- TaNiAl2 (I-4m2): MACE-MPA-0 (machine-learned potential) Hill shear modulus 48.90 GPa, E_VRH 132.8 GPa, elastic stiffness constant C11 204.7 GPa, elastic stiffness constant C12 182.2 GPa, elastic stiffness constant C13 115.7 GPa, elastic stiffness constant C33 189.5 GPa
- YSc2N3 (P-3m1): PET-MAD-S 1.6 (machine-learned potential) Hill shear modulus 143.9 GPa, E_VRH 337.2 GPa, elastic stiffness constant C11 355.5 GPa, elastic stiffness constant C12 78.53 GPa, elastic stiffness constant C13 72.51 GPa, elastic stiffness constant C33 381.6 GPa
- In₂TeSe (R3m, No. 160): PBE+D3 (remark: doubtful: the gap is so narrow that the bands may be crossed or inverted) theoretical band gap 0.12 eV
- Au2Bi (Fd-3m), at 0.5 GPa: rVV10 mean atomic volume 22.4 Å³/atom [measured: Au2Bi (Fd-3m) at ambient pressure: volume 20.87 Å³/atom (diffraction)]
- NbTaK₂O₆ (P4/mmm, No. 123): LDA (remark: doubtful: it includes the strain energy of another functional's geometry) E_form -3.08 eV atom⁻¹
- Au₅Pd₃ (P4mm, No. 99): PET-OMat-S (machine-learned potential) (remark: without LO-TO splitting) highest Γ-point phonon frequency 185 cm^-1
- GeSi₂N₄ (Pm, No. 6): HSE06+D3(BJ) theoretical minimum direct band gap 5.504 eV
- Al₂Ru (I4/mmm, No. 139), uniaxial strain ε = -1.5% along [100]: MACE-MPA-0 (machine-learned potential) E_strained − E_unstrained 2.085 meV atom⁻¹, tension-positive uniaxial stress -3.311 GPa
- TaSiCSn (Pmm2, No. 25), under an applied pressure of 20 GPa: GGA-PBEsol mean density of states in a window of roughly ±0.2 eV centred on E_F 0.429 states/eV per atom
- TiCrCN (Cm, No. 8): LDA mean density of states in a window of roughly ±0.4 eV centred on E_F 0.517 states/eV per atom, largest single-site spin moment (m_max) 1.259 Bohr magnetons
- TiO₂ (Fd3̄m, No. 227), +2.4% (001) biaxial strain, out-of-plane dimension fixed: LAK (remark: doubtful) hole effective mass m_h* harmonically averaged over directions 1.394 m_e [measured: unstrained TiO2 (anatase, I41/amd): hole mass 0.8 m_e (298 K)]
- MoS₂, sheet: GGA-PBE ionization potential 5.92 eV
- TiSSe, sheet: HSEsol (remark: doubtful: this k-mesh is coarse for a metal) work function φ 5.30 eV
- RuSrO₃ (I4/mcm, No. 140): GGA-PBE unit-cell parameter a 5.554 Å, lattice parameter c 8.031 Å, density 6.346 g/cc, mean nearest-neighbor separation 2.113 Å, shortest Ru–X distance (X in the first shell) 1.997 Å, maximum distance from Ru to its first-shell neighbors 2.008 Å [measured: RuSrO3 (orthorhombic, Pnma): density 6.484 g/cm³]
- Co₂SrP₂ (I4/mmm, No. 139), [001] axis strained by +1.6%, remaining dimensions unchanged: GGA-PBEsol mean density of states in a window of roughly ±0.2 eV centred on E_F 0.761 states/eV per atom, DOS spin polarization near E_F 29.58 %, largest single-site spin moment (m_max) 0.302 Bohr magnetons, E_strained − E_unstrained 1.211 meV atom⁻¹
- CuSiSb₂ (P4/mmm, No. 123): GGA-PBEsol (remark: doubtful) average Fermi velocity 10.04 10⁵ m/s
- Cr₂CaAs₂O₁₀ (Fddd, No. 70): r²SCAN total magnetic moment per atom 0.27 μB/atom
- Ti₂ZrBa₃O₉ (P4/mmm, No. 123), (001) biaxial strain, ε = -2.4%: PBEsol0 theoretical band gap 4.02 eV
- MoWS₄ (P6̄m2, No. 187): HSEsol theoretical band gap 1.33 eV [measured: MoWS4 (alloy, P63/mmc): band gap 1.4 eV (photoluminescence at ambient conditions)]
- GaScY₆N₈ (C2/m, No. 12): LDA E_form -1.90 eV atom⁻¹
- ZrHfCo₄Si₄ (C2/m, No. 12), [001] axis strained by +1.5%, remaining dimensions unchanged: GGA-PBE mean nearest-neighbor separation 2.383 Å, shortest Si–X distance (X in the first shell) 2.247 Å, maximum distance from Si to its first-shell neighbors 2.351 Å
- Si₂TeO₃ (C2, No. 5): GGA-PBE E_form -1.99 eV atom⁻¹
- FePt3Ni2 (Pmmm): PET-OMat-S (machine-learned potential) E_form -0.15 eV atom⁻¹
- Co₃Hf₃Ge₂Si (P6̄, No. 174): r²SCAN (remark: doubtful) total magnetic moment per atom 0.14 μB/atom